First-principles data

Formula; Space group; System; Theory; Remark; Result; measured
InAl2P2Sb; I-4m2; -; BEEF-vdW; -; minimum optical phonon frequency ω_min at the Γ point (imaginary modes negative) 70.85 cm⁻¹; -
KNa2N9; C2/m; -; PET-OMat-S (machine-learned potential); -; "polycrystalline transverse sound velocity 2.215 km/s; Debye temperature from elastic constants 287.7 K"; -
Ba₂IrZnO₆; Fm-3m, cubic; at 12 GPa; GGA-PBEsol; "not the ground state; without LO-TO splitting"; maximum zone-center phonon frequency (no LO-TO splitting) 797 cm⁻¹; -
Nb₃Mo₃AgAl; R3, rhombohedral; -; HSE; -; volume per atom 16 Å³ per atom; -
ScBi3Se4Te2; Cm; -; r2SCAN+D3(BJ); -; hole eff. mass (directional harmonic avg.) 0.631 m₀; -
tetragonal perovskite SrHfO₃; -; +3% biaxial strain in the (001) plane, other dimensions held; r²SCAN; -; calculated Eg (direct) 4.538 eV; SrHfO3 (Pnma): band gap 6.1 eV (film, spectroscopic ellipsometry)
MnSiO₃; R-3, rhombohedral; -0.8% biaxial strain in the (0001) plane; HISS; -; "calculated Eg (direct) 6.822 eV; largest on-site spin moment 4.338 μ_B; E_strain 2.011 meV atom⁻¹; avg. in-plane stress (+ = tension) -4.340 GPa"; -
AlB3P4; Cm; -; HSE; -; calculated Eg 1.2 eV; -
Sc2NiIn; P4/mmm; -; HSE; -; calculated Eg 0.0 eV; -
Ca₂Au₃Si; R-3m, rhombohedral; -; HSE; without LO-TO splitting; maximum zone-center phonon frequency (no LO-TO splitting) 221 cm⁻¹; -
akimotoite (MgSiO3); R-3; +0.75% uniaxial strain along [1-100]; HSE; -; calculated Eg 8.1 eV; unstrained MgSiO3 (enstatite, Pbca): band gap 8.8 eV (300 K, normal-incidence specular reflectance)
KHg₂InSe₄; I222, orthorhombic; -; HSE; -; calculated Eg 2.3 eV; -